When RbGeBO4 (P31c) is calculated with GGA-PBE, the cell volume per atom is 13.5 Å³/atom.
We ran r2SCAN+rVV10 on Sc2CaI6 (P312) and found that its cell volume per atom is 36.5 Å³/atom.
In experiments on SrMnO3 (4H hexagonal perovskite, P63/mmc), the band gap is 2.5 eV (film, UV-Vis transmission). When 4H-strontium manganese trioxide is calculated with GGA-PBE, the calculated E_gap is 1.84 eV.
We ran HSE06 on Ruddlesden-Popper Sr2TiO4 (I4/mmm) and found that its calculated minimum direct band gap is 3.71 eV.
We ran PBEsol+DMFT at 600 K with a fixed double counting, paramagnetic on FeRe3Hf2 (P6_3/mmc) (double counting: fixed, kelvin: 600) and found that its DMFT bandgap E_g in the PM phase is 0.0 eV, its DMFT mass enhancement 1/Z is 1.4, its DMFT electronic specific heat coefficient per formula unit is 19.2 mJ/(mol K²), its largest long-lived local moment along one axis in paramagnetic DMFT is 0.9 μB and its largest DMFT instantaneous on-site magnetic moment (z component) is 2.01 μB.
We ran r2SCAN+rVV10 on BeSbF5 (P1) and found that its calculated minimum direct band gap is 5.40 eV.
We ran r²SCAN on ZrSmSb (I4/mmm) and found that its ΔE_f is -0.95 eV atom⁻¹.
Experiment gives KI (Fm-3m) a volume of 43.78 Å³/atom (diffraction). When KI (potassium iodide) (P-6m2) is calculated with r²SCAN, the cell volume per atom is 45.0 Å³/atom.
Experiment gives Ca3Al2O6 (cubic, Pa-3) a density of 3.04 g/cm³ (298 K). When Ca3Al2O6 (C3A) (I4/mmm) is calculated with r²SCAN, the crystallographic density D_x is 3.56 g/cm³, the energy relative to competing phases is 41 meV/atom and the cohesive energy per atom is 6.02 eV atom⁻¹.
We ran HSE06 on Pb2S3 (Pnma) and found that its calculated minimum direct band gap is 0.65 eV.
We ran r²SCAN on Cu2ReO3C3N3 (R3) and found that its net spin moment is 0.00 μB/atom.
We ran r²SCAN on YFe4Al4Si4 (I4/mmm) and found that its calculated E_gap is 0.00 eV.